Computed values

Crystal & Space group & System & experimental value & Theory & Remark & Result \\
\hline
MgGeO3 & P4mm & - & - & LDA & doubtful & directional harmonic mean hole mass ⟨1/m$_h$*⟩⁻¹ 1.216 mₑ \\
Na$_4$Y$_2$ScInS$_8$ & C2/m, monoclinic & on the lattice of Na4Y2ScInSe8 & - & B1WC & - & computed lowest direct bandgap 1.993 eV \\
Eu2SnSeTe2 & Immm & - & - & PET-OMat-S (machine-learned potential) & - & VRH shear modulus G 21.09 GPa; VRH-averaged elastic modulus E 53.49 GPa; polycrystalline Poisson's ratio ν (Hill average) 0.268; polycrystalline longitudinal sound velocity 3.241 km s⁻¹; S-wave velocity of the polycrystalline material 1.823 km s⁻¹; θ$_D$ from the mean sound velocity 188.3 K \\
Tl3AgH4 & Imm2 & - & - & HSE06 & - & effective mass of electrons 0.31 mₑ \\
Pd$_2$AgCu$_3$ & P4/mmm, tetragonal & - & - & r²SCAN & - & cell parameter a 3.022 angstrom; c lattice constant 8.917 angstrom; D$_{calc}$ 10.42 g/cm^3; mean nearest-neighbour distance 2.586 angstrom \\
Fe$_2$Rh$_5$Si & Pbam, orthorhombic & - & - & MACE-MPA-0 (machine-learned potential) & - & VRH shear modulus G 85.28 GPa; VRH-averaged elastic modulus E 226.9 GPa; polycrystalline Poisson's ratio ν (Hill average) 0.330; polycrystalline longitudinal sound velocity 5.806 km s⁻¹; S-wave velocity of the polycrystalline material 2.924 km s⁻¹; θ$_D$ from the mean sound velocity 408.8 K \\
V$_3$Se$_4$Te$_2$ & P3m1, trigonal & - & - & rev-vdW-DF2 & - & DOS within ~0.2 eV of E$_F$ 0.604 states/eV per atom; DOS spin polarization near E$_F$ -29.08 %; highest spin moment of any atom 0.891 Bohr magnetons \\
C$_4$H$_6$N$_4$O$_3$S$_2$ & P$\bar{1}$, triclinic & at 3 GPa & - & LDA & doubtful & directional harmonic mean hole mass ⟨1/m$_h$*⟩⁻¹ 4.252 mₑ \\
Mg$_2$SnSiN$_4$ & I$\bar{4}$2m, tetragonal & - & - & optB88-vdW & - & effective mass of electrons 0.25 mₑ \\
Co$_7$Ni$_5$ & Pmm2, orthorhombic & +3% uniaxial strain along [001], other dimensions held & - & HSE06 & doubtful: the cell isn't fully relaxed & net magnetization 1.63 μB per atom \\
Mo$_2$NbPtSe$_8$ & P2/m, monoclinic & at 2 GPa & - & HSE06 & - & DOS within ~0.4 eV of E$_F$ 0.394 states/eV per atom \\
NiCu9 & Cm & - & - & MEAM (force field) & - & cell volume per atom 11.7 A^3/atom \\
Cu2Ge & P-62m & - & - & r2SCAN+rVV10 & doubtful: it includes the strain energy of another functional's geometry & ΔE (vs. Fm$\bar{3}$m phase) 27.72 meV per atom \\
ScRhPb & Pnma, orthorhombic & - & - & HSE06 & - & computed E$_g$ 0.00 eV \\
Au$_4$CoSn$_2$S$_7$ & C2, monoclinic & - & - & rSCAN & not the ground state & computed E$_g$ 1.35 eV \\
Ag$_4$C$_4$N$_4$Te$_3$S & Pm, monoclinic & +3% biaxial strain in the (001) plane & - & GW (G0W0 from HSE06) & - & strong optical absorption onset E$_{onset}$ at 10 μm⁻¹ 3.974 eV; spectral reflectance at 589 nm 12.01 %; n(589 nm) 2.061; n(193 nm) 2.231; Im(ñ) at 193 nm 1.492 \\
LaSc$_3$O$_6$ & Imm2, orthorhombic & -1% biaxial strain in the (010) plane & - & r²SCAN & - & computed lowest direct bandgap 4.186 eV \\
Pd$_7$Al & I4/mmm, tetragonal & +1.6% biaxial strain in the (001) plane & - & LAK & - & DOS within ~0.2 eV of E$_F$ 1.030 states/eV per atom \\
NbRh$_2$Fe & P4/mmm, tetragonal & - & - & PBEsol & without LO-TO splitting & highest Γ-point phonon frequency 226 1/cm \\
FeCoPd6 & P4/mmm & - & - & PBEsol & - & cell volume per atom 13.8 A^3/atom \\
keatite (silicon dioxide) & - & -3% uniaxial strain along [110] & unstrained SiO2 (P42/mnm): optical gap = 8.75 eV (single crystal, 290 K, optical absorption threshold) & PBEsol & - & computed lowest direct bandgap 5.622 eV \\
UAu$_2$B$_2$C & I4/mmm, tetragonal & - & - & PBEsol & - & formation energy from the elements 0.05 eV/atom \\
gallium(III) oxide (Ga$_2$O$_3$) & Pnma, orthorhombic & +0.75% uniaxial strain along [100] & unstrained Ga2O3 (C2/m): band gap = 4.8 eV & rev-vdW-DF2 & - & computed E$_g$ 1.34 eV \\
InGaCrAlO$_6$ & R3, rhombohedral & spins up-up-down & - & HSE06 & - & net magnetization 0.10 μB per atom \\